DFT results

Q: What does rev-vdW-DF2 give for the (10-10) surface of TaNb2N3 [R32] (7.3 Å film)?
A: The calculated VBM–CBM gap is 0.0 eV.

Task: estimate the HSE06@PBE result for Cd4S3Se [P3m1].
Answer: calculated widest band gap in the vicinity of the Fermi level 1.682 eV and calculated gap between the highest occupied and lowest unoccupied levels 1.682 eV

Q: What does PBEsol give for the (100) facet of Pb4TeSSe2 [I4/mmm] (9.2 Å film)?
A: The surface energy σ is 0.3 J/m^2.

Task: estimate the PBE result for the (10-10) facet of C14 Laves phase ZrRe2 (4.6 Å film).
Answer: average nearest-neighbor distance 2.652 Å, distance between the top and bottom atomic planes of the slab 2.907 Å and shortest interatomic contact 2.384 Å

Q: What does WC give for MgSnN2 [P-6m2]?
A: The mean atomic volume is 13 Å3/atom.

Task: estimate the PBE result for the (11-20) facet of CdPbSeTe [P3m1] (4.6 Å film).
Answer: electron affinity χ 3.1 eV

Q: What does PBEsol give for a Ge-on-P substitution (site 1 of 2) in In3P2As [P3m1] (25% Ge) (remark: doubtful)?
A: The net spin magnetisation per cell is 0.127 μ_B and the maximum atom-resolved spin moment is 0.039 μ_B.

Task: estimate the PBE0@PBE result for ordered Sn1.5Ge1.5N4 [R3].
Answer: calculated widest band gap in the vicinity of the Fermi level 2.116 eV and calculated gap between the highest occupied and lowest unoccupied levels 2.116 eV

Task: estimate the PBEsol result for InSbGaAl2As5 [Cm].
Answer: density 4.862 g/cm^3, average nearest-neighbor distance 2.499 Å, unit cell dimension a 14.23 Å, unit-cell parameter b 4.112 Å, c 9.523 Å and conventional-cell β 115.7 °

Task: estimate the PBE+D3(BJ) result for a Fe-on-Ga substitution (next to 1 Ga, 2 Se and 1 Te) in Ga3Te2Se [C2/m] (1 in 18) (remark: doubtful: the moment doesn't fit the electron count, so bands are partly filled on this k-mesh).
Answer: calculated gap between the highest occupied and lowest unoccupied levels 0.000 eV

Task: estimate the PBEsol result for an atomically thin sheet of InTe.
Answer: unit cell dimension a 4.268 Å, average nearest-neighbor distance 2.795 Å, distance between the outermost atomic planes 5.544 Å and Te–neighbour distance averaged over the 3 closest atoms 2.830 Å

Task: estimate the PBE result for the (11-20) facet of ordered Sc0.5In0.5N [R-3m] (9.8 Å film).
Answer: calculated VBM–CBM gap 0.5 eV

Task: estimate the HSE06 result for the (100) surface of SrBiO2Br [Cmcm] (5.9 Å film).
Answer: electron affinity χ 3.5 eV

Task: estimate the PET-MAD-S 1.6 (machine-learned potential) result for Zr6CN5 [C2/m].
Answer: Debye temperature from elastic constants 641.9 K

Task: estimate the revPBE result for ordered Mg0.25Zn0.75S [P3m1].
Answer: calculated widest band gap in the vicinity of the Fermi level 2.795 eV and calculated gap between the highest occupied and lowest unoccupied levels 2.795 eV
As measured, Mg0.25Zn0.75S (alloy, P63mc) has a band gap of 3.95 eV (film, 300 K, optical transmission).

Q: What does r2SCAN+D4 give for the (110) facet of zinc-blende CdO (14.6 Å film) (remark: doubtful: it includes the strain energy of another functional's geometry)?
A: The surface energy σ is 1.0 J/m^2.
In experiments on CdO (Fm-3m), the mean surface energy is 0.5 J/m² (rough surface enthalpy from heat of dissolution of powder, heat of solution calorimetry).